r²SCAN+D3(BJ) run on monoclinic Ge₂SnSSe₅ (space group Cm) finished: average Ge-site bond length (6 nearest neighbors) = 2.543 Å
PBEsol run on tetragonal UCuAs₂ (space group P4/nmm), +0.5% biaxial strain in the (001) plane (remark: doubtful: differences from other cells or methods may come from unequal k-meshes, smearings or other settings) finished: maximum spin magnetic moment on a single atom = 1.831 Bohr magnetons
SG4 run on rhombohedral Zr₃VC₃N (space group R3m) finished: ΔH_f = -1.0 eV atom⁻¹
PET-OMAD-S (machine-learned potential) run on hexagonal InGaS₃ (space group P6₁), -2% biaxial strain in the (0001) plane finished: strain energy E_s = 3.574 meV atom⁻¹, direction-averaged in-plane stress σ_ip (positive for tension) = -1.298 GPa
HSE06 run on orthorhombic Cu₂ZnGeS₂Se₂ (space group Fmm2) finished: calculated minimum direct band gap = 1.170 eV; vs observed: Cu2ZnGeS2Se2 (alloy, I-4): band gap = 1.69 eV (film, external quantum efficiency edge)
r2SCAN run on RbScTe2 (space group R-3m) finished: frequency of the lowest Γ-point optical mode (negative values denote imaginary frequencies) = 67.89 cm^-1
rev-vdW-DF2 run on orthorhombic SnClI (space group Pnma) finished: mean atomic volume = 31 Å3/atom
LDA run on orthorhombic RuIr₂Co (space group Pmmm), spins up-up-down finished: DOS near E_F (about ±0.4 eV) = 1.183 states/eV per atom, maximum spin magnetic moment on a single atom = 0.017 Bohr magnetons
revPBE0 run on trigonal InAl₅AsSb₅ (space group P3m1) finished: mean atomic volume = 29 Å3/atom
MACE-MPA-0 (machine-learned potential) run on Ti3C2O (space group C2/m) finished: modulus of rigidity (Hill average) = 156.8 GPa, VRH Young's modulus = 389.3 GPa, Poisson's ratio from the Hill-averaged bulk and shear moduli = 0.241, longitudinal wave velocity of the polycrystalline aggregate = 9.556 km s⁻¹, transverse sound velocity v_t of the polycrystalline aggregate = 5.579 km s⁻¹, Debye temperature (elastic) = 852.6 K
LDA run on hexagonal PuFe₂ (space group P6₃/mmc) finished: calculated VBM–CBM gap = 0.0 eV
HSE06 run on MgAl2SiO6 (space group R3) finished: ρ_calc = 3.924 g/cm³, ⟨d_NN⟩ = 1.823 Å, lattice parameter a = 4.768 Å, cell length c = 13.05 Å, average Si-site bond length (6 nearest neighbors) = 1.797 Å
WC run on Y8AsP3Sb4 (space group I4/mmm) (remark: doubtful: it includes the strain energy of another functional's geometry) finished: ΔH_f = -1.4 eV atom⁻¹
r2SCAN run on Ir8Ni (space group I4/mmm), +1.5% uniaxial strain along [100] finished: DOS near E_F (about ±0.2 eV) = 1.058 states/eV per atom, strain energy E_s = 4.882 meV atom⁻¹, uniaxial stress (tension positive) = 7.298 GPa
rVV10 run on monoclinic C₄H₁₀N₂S₄ (space group P2₁/c), at 8 GPa (remark: without LO-TO splitting) finished: maximum zone-center phonon frequency (no LO-TO splitting) = 3283 cm^-1
PBEsol run on tetragonal NiCo₆In (space group P4/mmm) finished: ΔH_f = 0.1 eV atom⁻¹